Simulation summary

With GFN1-xTB (tight binding), we obtain for SnSi5 (P3m1) a GH of 32.60 GPa, a Hill Young's modulus EH of 85.09 GPa, an elastic stiffness coefficient c11 of 115.8 GPa, an elastic stiffness coefficient c12 of 50.24 GPa, an elastic stiffness coefficient c13 of 42.46 GPa and an elastic stiffness coefficient c33 of 155.6 GPa. With vdW-DF-cx, we obtain for Ba2MnB2O6 (C2/m, monoclinic) (spins antiparallel between neighbouring (001) planes) (remark: doubtful: it includes the strain energy of another functional's geometry) an E − EFM (FM-initialized reference) of -3.41 meV per Mn atom. Calculations on Ba3Ta2CrO9 (P-3m1) (+1% uniaxial strain along [0001]) with HSE06 yield a total magnetic moment per atom of 0.1 Bohr magnetons per atom. Calculations on La6InSe8 (Fm-3m, cubic) with PBEsol yield a ρ_calc of 6.062 g/cc, a mean nearest-neighbor separation of 3.002 angstrom, a unit-cell edge length a of 12.01 angstrom and an average nearest-neighbor distance at the 6-coordinate In site of 3.009 angstrom. With revPBE0, we obtain for AuCl3 (P21/c, monoclinic) (+2.25% biaxial strain parallel to (001), zero out-of-plane strain) a calculated min. direct gap of 3.333 eV and a median ħω of optical transitions of 8.067 eV. Calculations on MgZrO3 (R-3c, rhombohedral) with HSE06 yield a calculated E_gap of 5.8 eV. With rVV10, we obtain for GaNCl (C2/m) a harmonic average of the effective mass of holes over crystal directions of 0.894 m_e. With PET-MAD-S 1.6 (machine-learned potential), we obtain for SrAu2GeO4 (I222) an atomic volume of 17 A^3/atom. With LDA, we obtain for Sr3Ru2Se7 (I4/mmm, tetragonal) a calculated E_gap of 0.0 eV. Calculations on MgZn2Se3 (P-3m1, trigonal) with MACE-MPA-0 (machine-learned potential) yield an elastic stiffness coefficient c44 of 33.93 GPa, a Poisson's ratio (Voigt–Reuss–Hill average) of 0.276, a longitudinal sound velocity vl (polycrystalline) of 4.578 km/s, a polycrystalline transverse sound velocity of 2.548 km/s and a Debye characteristic temperature from elastic data of 312.4 K. Calculations on Cr8InGa (P4/m, tetragonal) with AM05 yield a near-Fermi-level density of states (DOS, window half-width ≈ 0.2 eV) of 0.290 states/eV per atom and a largest local magnetic moment (spin contribution) of 1.126 μB. With EAM (force field), we obtain for Co2NiCu3 (P3m1, trigonal) an elastic stiffness coefficient c44 of 46.07 GPa, a Poisson's ratio (Voigt–Reuss–Hill average) of 0.313, a longitudinal sound velocity vl (polycrystalline) of 5.009 km/s, a polycrystalline transverse sound velocity of 2.615 km/s and a Debye characteristic temperature from elastic data of 385.8 K. With HSE06, we obtain for FeCo9Pt2 (P3m1) (+1% biaxial strain in the (11-20) plane) (remark: doubtful: the cells may be in different spin or electronic states, so their differences needn't come from the stated change) a near-Fermi-level density of states (DOS, window half-width ≈ 0.4 eV) of 0.292 states/eV per atom, a DOS spin polarization near EF of -21.54 % and a largest local magnetic moment (spin contribution) of 3.152 μB. Calculations on YScGe2O7 (C2, monoclinic) with r²SCAN yield a polycrystalline transverse sound velocity of 3.223 km/s and a Debye characteristic temperature from elastic data of 456.7 K. With r2SCAN+D3(BJ), we obtain for C16H8N2 (P-1) (at 1.5 GPa) an atomic volume of 9 A^3/atom. When C16H8N2 (P-1) at ambient pressure is measured, the volume is 10.40 Å³/atom (293 K, diffraction). Calculations on TiTcPdAl (F-43m, cubic) with PET-OMat-S (machine-learned potential) yield a wavenumber of the lowest-lying optical phonon at the Brillouin zone centre (negative if imaginary) of 205.5 1/cm. Calculations on Y4NiGa3 (Imm2, orthorhombic) with SevenNet-l3i5 (machine-learned potential) yield an enthalpy of formation of -0.6 eV per atom. Calculations on YSb2O4Cl (P4/mmm, tetragonal) with r²SCAN yield a ρ_calc of 5.756 g/cc, a mean nearest-neighbor separation of 2.321 angstrom, a unit-cell edge length a of 3.769 angstrom, a lattice parameter c of 8.773 angstrom and an average nearest-neighbor distance at the 8-coordinate Y site of 2.350 angstrom. With MACE-MPA-0 (machine-learned potential), we obtain for LaFeN2 (P3121, trigonal) an atomic volume of 14 A^3/atom. With PET-OMat-S (machine-learned potential), we obtain for Hf2TiMoN2 (Amm2) (remark: without LO-TO splitting) a highest Γ-point phonon frequency of 601 1/cm. With SevenNet-l3i5 (machine-learned potential), we obtain for BaAl2Sn2O8 (P-3, trigonal) an elastic stiffness coefficient c44 of 18.35 GPa, a Poisson's ratio (Voigt–Reuss–Hill average) of 0.343, a longitudinal sound velocity vl (polycrystalline) of 4.989 km/s, a polycrystalline transverse sound velocity of 2.440 km/s and a Debye characteristic temperature from elastic data of 311.1 K. With PBEsol, we obtain for BaCa2ZnSnSiO8 (P3, trigonal) (remark: doubtful) a harmonic average of the effective mass of holes over crystal directions of 2.727 m_e. With PBEsol, we obtain for LaPtPdIn2 (P4/nmm) (on the lattice of LaPtPdAl2) a calculated E_gap of 0.0 eV. With PBEsol, we obtain for Co3FeNi4 (Cm, monoclinic) a ρ_calc of 9.252 g/cc, a mean nearest-neighbor separation of 2.439 angstrom, a unit-cell edge length a of 16.16 angstrom, a b lattice parameter of 2.447 angstrom, a lattice parameter c of 4.262 angstrom and a lattice parameter β (conventional cell) of 95.38 degrees. Calculations on La2CuO4 (Cmce) with LDA (VWN) yield a near-Fermi-level density of states (DOS, window half-width ≈ 0.4 eV) of 0.157 states/eV per atom. With r2SCAN+rVV10, we obtain for Ge6H18F2N2Pd (C2/m, monoclinic) a calculated min. direct gap of 2.625 eV. Calculations on Rh3Co (Pm-3m, cubic) (uniaxial strain ε = +1.5% along [110]) with LDA yield a calculated E_gap of 0.0 eV. With PBEsol, we obtain for NbRu4Ge3 (Pmmm, orthorhombic) a near-Fermi-level density of states (DOS, window half-width ≈ 0.2 eV) of 0.400 states/eV per atom. Calculations on Y4C3 (I-43d, cubic) with PBEsol yield an atomic volume of 17 A^3/atom. Calculations on AuSnBi (F-43m, cubic) with r²SCAN yield a near-Fermi-level density of states (DOS, window half-width ≈ 0.2 eV) of 0.356 states/eV per atom and a mean Fermi speed of 6.995 10⁵ m/s. With PBEsol+SOC, we obtain for Na3LuCl6 (R3, rhombohedral) a harmonic average of the effective mass of holes over crystal directions of 1.400 m_e. With r²SCAN, we obtain for Ba4CuAuSb2 (P4/mmm, tetragonal) an electron effective mass m* of 0.19 m_e.